DFT results

With HSE06, we obtain for Pb4TaNbO9 [P3c1] a theoretical direct band gap of 3.362 eV.
With GW (G0W0 from PBEsol), we obtain for HgAg2SiS4 [Pmn2_1] (-4.5% equibiaxial strain in (001), other strain components zero) a theoretical direct band gap of 1.497 eV and a 50th-percentile optical transition energy of 6.304 eV.
With rVV10, we obtain for C10H8Br2Cl2N2Pd [P-1] (at 1 GPa) a theoretical direct band gap of 2.246 eV.
With GLLB-SC, we obtain for MgHCl [P6_3/mmc] (+1.5% (11-20) biaxial strain) a theoretical direct band gap of 6.567 eV.
With TASK, we obtain for CB4Cl6O [R3m] a theoretical direct band gap of 5.181 eV.
With rMGGAC, we obtain for BaPtTeSe6 [P312] a theoretical direct band gap of 0.559 eV.
With HSE06, we obtain for MgHgZn2Te4 [Amm2] (+1% biaxial strain in the (010) plane) a theoretical direct band gap of 1.307 eV, a strain-induced change in total energy of 1.553 meV atom⁻¹ and a mean in-plane normal stress in the tension-positive convention of 0.793 GPa.
Calculations on C16H6Cl2N4 [P2_1/c] (at a pressure of 1 GPa) with r2SCAN (remark: doubtful: the cell may not be fully relaxed) yield a theoretical direct band gap of 1.712 eV.
With PBEsol, we obtain for HgZn4S2Se3 [R3m] (-0.8% biaxial strain in the (10-10) plane) a theoretical direct band gap of 0.751 eV.
Calculations on Sc2CaTe4 [I422] (constrained to the CaAl2Te4 lattice) with HSE06 yield a theoretical direct band gap of 1.457 eV, a single-crystal elastic constant C11 of 28.44 GPa, a single-crystal elastic constant C12 of 30.31 GPa, a single-crystal elastic constant C13 of 26.43 GPa, a single-crystal elastic constant C33 of 117.8 GPa and a single-crystal elastic constant C44 of -17.13 GPa.
With DD-r2SCANH, we obtain for Rb2O8IBr [I-4m2] a theoretical direct band gap of 7.106 eV.
With HSE06, we obtain for molybdite (molybdic anhydride) (+1.6% (010) biaxial strain) a theoretical direct band gap of 4.395 eV. Experiment gives MoO3 (orthorhombic alpha-MoO3, Pnma) a smallest direct gap of 3.2 eV (nanostructure, diffuse reflectance spectroscopy).
With B3PW91, we obtain for zinc tantalate (ZnTa2O6) [P4_2/mnm] (+1.5% equibiaxial strain in (100), other strain components zero) a theoretical direct band gap of 4.601 eV and a 50th-percentile optical transition energy of 8.755 eV. Measurements on unstrained ZnTa2O6 (Pbcn) find a band gap of 4.36 eV.
With GW (G0W0 from HSE06), we obtain for InAlAgLiS4 [I-4] (shear strain of +2.25% between the [001] and [100] directions) a theoretical direct band gap of 3.634 eV.
Calculations on In6Sr4O12S [I-43m] with HSE06 yield a theoretical direct band gap of 2.744 eV.
Calculations on Sr4PBiS [I4mm] (at a pressure of 2 GPa) with LDA yield a theoretical direct band gap of 0.496 eV.
Calculations on As2SO2 [C2] (+1.5% biaxial strain in the (001) plane) with rev-vdW-DF2 yield a theoretical direct band gap of 2.677 eV.
With PBE0@PBE, we obtain for CsO4Cl [P42/nmc] a theoretical direct band gap of 8.466 eV.
With TASK, we obtain for PdBaS2 [Cmcm] (-1% (001) biaxial strain) a theoretical direct band gap of 0.762 eV.
Calculations on Cd3SnS3Te [Amm2] (on the lattice of Pb3SnS3Te) with SCAN+rVV10 (remark: doubtful: the gap is so narrow that the bands may be crossed or inverted) yield a theoretical direct band gap of 0.732 eV.
Calculations on AlGa4B3N8 [Pmm2] with HSE06 yield a theoretical direct band gap of 4.181 eV.
With sX-LDA, we obtain for Hg2Cd3S4Se [I-4m2] (on the lattice of Hg2Mg3S4Se) a theoretical direct band gap of 1.088 eV.
With DSH, we obtain for scandium orthoniobate (ScNbO4) [Cmmm] (uniaxial ε_[100] = +1.6%, ε⊥ = 0) a theoretical direct band gap of 4.361 eV. As measured, unstrained ScNbO4 (monoclinic wolframite-type, P2/c) has a band gap of 4.8 eV (powder, UV-vis diffuse reflectance).
With HSE06, we obtain for WBa2O5 [Pnma] (+1.5% equibiaxial strain in (001), other strain components zero) a theoretical direct band gap of 4.362 eV, a strain-induced change in total energy of 3.020 meV atom⁻¹ and a mean in-plane normal stress in the tension-positive convention of 2.432 GPa. In the lab, unstrained WBa2O5 (Pnma) shows a band gap of 3.9 eV (powder, UV-vis diffuse reflectance).
With r2SCANh, we obtain for copper zinc silicon selenide (Cu2ZnSiSe4) [Pmn2_1] (+2% equibiaxial strain in (010), other strain components zero) a theoretical direct band gap of 1.424 eV. Experimentally, unstrained Cu2ZnSiSe4 (wurtz-stannite, Pmn21) has a smallest direct gap of 2.35 eV (300 K).
Calculations on Ti2Hf3S5Se5 [Cm] (-3% equibiaxial strain in (010), other strain components zero) with HISS yield a theoretical direct band gap of 0.869 eV.
With HSE06@PBE, we obtain for WHfO5 [C2/m] (-0.5% [001] uniaxial strain) a theoretical direct band gap of 3.966 eV.
With HSE06, we obtain for VNa3Te4 [R3m] (at a pressure of 1.5 GPa) a theoretical direct band gap of 0.774 eV.
Calculations on Hg3CaSTe3 [Amm2] with HSE06 yield a theoretical direct band gap of 0.298 eV and a hole eff. mass (directional harmonic avg.) of 0.265 m0.
Calculations on MgSiCl6 [R-3] with DD-r2SCANH yield a theoretical direct band gap of 5.809 eV.
Calculations on PbLi2I4 [Imma] with HSE06 yield a theoretical direct band gap of 1.793 eV and a hole eff. mass (directional harmonic avg.) of 0.151 m0.
With SCAN, we obtain for CHI3 [P63] (at 3 GPa) a theoretical direct band gap of 2.333 eV.